First-principles data

CsAgPtCl6 in F-43m by LDA => calculated direct gap Eg^dir 0.33 eV
LiRhSe2 in P-3m1 by HSE06 => calculated direct gap Eg^dir 1.42 eV
Be4CMgN2 in R-3m by r²SCAN => calculated direct gap Eg^dir 4.71 eV
F6LiRb2Tl in Fm-3m by PBE0 => calculated direct gap Eg^dir 6.33 eV, density 5.24 g cm⁻³, decomposition energy ΔEd (compound minus competing phases) 7 meV per atom
BrCl3CsMn in R3 by r2SCAN+U+rVV10 => calculated direct gap Eg^dir 1.00 eV
AuLiS2Zn in Pccm by HSE06 => calculated direct gap Eg^dir 3.12 eV
CsHgBr3 in P3121 by HSE06 => calculated direct gap Eg^dir 2.40 eV; vs measured: CsHgBr3 (trigonal noncentrosymmetric, P32): band gap = 3.0 eV (powder, UV-vis diffuse reflectance)
LuNaTe2 in P6_3/mmc by r²SCAN => calculated direct gap Eg^dir 2.33 eV